Computed values

| compound | space group | system | experimental value | functional | remark | result |
|---|---|---|---|---|---|---|
| K4RuN6O12 | #148 | neutral vacant K site (site 1 of 2), 46-site supercell, all Δμ = 0 relative to the elemental phases | - | PBEsol | doubtful | formation energy 4.60 eV |
| CrPt6Cu | Fm-3m | neutral Cr-on-Cu antisite, 32-atom cell, from the pure elements | - | PBEsol | - | formation energy -0.81 eV |
| α-tellurium dioxide | - | - | bulk modulus 43.22 GPa (tetragonal, 298 K, isothermal, Hill average from single-crystal constants, ultrasonic pulse) | MACE-MPA-0 (machine-learned potential) | - | bulk modulus 35 GPa |
| Ti3Nb3Ge4 | #5 | Sb replacing Ge (site 2 of 3), 1 in every 12 substituted | - | PBEsol | - | substitution energy 1.32 eV |
| Ag9In2Bi | #123 | neutral In self-interstitial, 24-site supercell | - | PBEsol | - | density of states within about 0.4 eV of the Fermi level 0.268 states/eV per atom |
| Au7Zn2Ga2 | #44 | (010) face, thickness t = 18.5 Å | - | PBEsol | - | work function 4.74 eV |
| Sb2SSe2 | R3m | sheet, 3 layers | Sb2SSe2 (alloy, Pnma): band gap 1.25 eV (nanostructure, optical absorption) | r²SCAN+D3(BJ) | - | computed smallest direct gap 0.201 eV |
| MgZn2Al3Sb3Te3 | Cm | - | - | WC | - | volume 30.1 Å³/atom |
| CrBO4 | I-4 | (100) surface, 4.6 Å film | - | WC | - | electron affinity 6.07 eV |
| MoPt2Si3 | #26 | neutral vacant Pt site (10-fold site), 24-site supercell | - | MS1 | - | density of states within about 0.4 eV of the Fermi level 0.252 states/eV per atom |
| Y6Zn3Si2Ge | #12 | - | - | WC | doubtful: it includes the strain energy of another functional's geometry | energy of mixing from Y2ZnSi and Y2ZnGe in the P4/mmm structure 0.276 meV/atom |
| Sn3Se4 | #12 | (110) face, thickness t = 7.6 Å | - | HSE06 | - | computed smallest direct gap 1.121 eV |
| V3Cr5 | #123 | (110) face, thickness t = 6.1 Å | - | LDA | - | computed band gap 0.00 eV |
| ZrW2MoS8 | Cm | neutral Li interstitial, 24-atom cell, from the pure elements | - | r²SCAN+D3(BJ) | doubtful: the cells may differ in a second way, such as a distortion that only some of them made, so their differences needn't come from the stated change | formation energy -2.43 eV |
| Ca3ZnAl3Sn2 | P-62m | (10-10) surface, 6.3 Å film | - | r²SCAN+SOC | doubtful: it includes the strain energy of another functional's geometry | surface energy 0.87 J/m2 |
| Sr3Ga4 | #71 | - | - | PBEsol | - | volume 27.9 Å³/atom |
| ordered Mg0.25Cd0.5Zn0.25O | #8 | In replacing Mg (site 1 of 2), 1 in every 4 substituted | - | r²SCAN+SOC | doubtful: it includes the strain energy of another functional's geometry | substitution energy 2.52 eV |
| TaNbMoP3 | #8 | neutral vacant Mo site, 36-site supercell, all Δμ = 0 relative to the elemental phases | - | OFR2 | doubtful: it includes the strain energy of another functional's geometry | formation energy 2.95 eV |
| Mg6PtGa2 | #189 | Cu replacing Pt, Cu doping level: 25% | - | r2SCAN | - | density of states within about 0.4 eV of the Fermi level 0.325 states/eV per atom |
| Sc5RuAl4 | P4/mmm | (110) surface, 4.7 Å film | - | PBEsol | - | work function 3.54 eV |
| Mo5Ag | #12 | (100) face, thickness t = 7.7 Å | - | LDA | doubtful: it includes the strain energy of another functional's geometry | surface energy 3.03 J/m2 |
| LaYCo2 | #38 | (010) face, thickness t = 4.0 Å | - | optB86b-vdW | doubtful: it includes the strain energy of another functional's geometry | surface energy 1.34 J/m2 |
| MnPdPtO6 | #149 | - | - | SCAN | - | magnetic moment 0.33 μB/atom |
| omega-tungsten diboride | - | Au replacing W, Au doping level: 25% | - | HISS | - | density of states within about 0.4 eV of the Fermi level 0.206 states/eV per atom |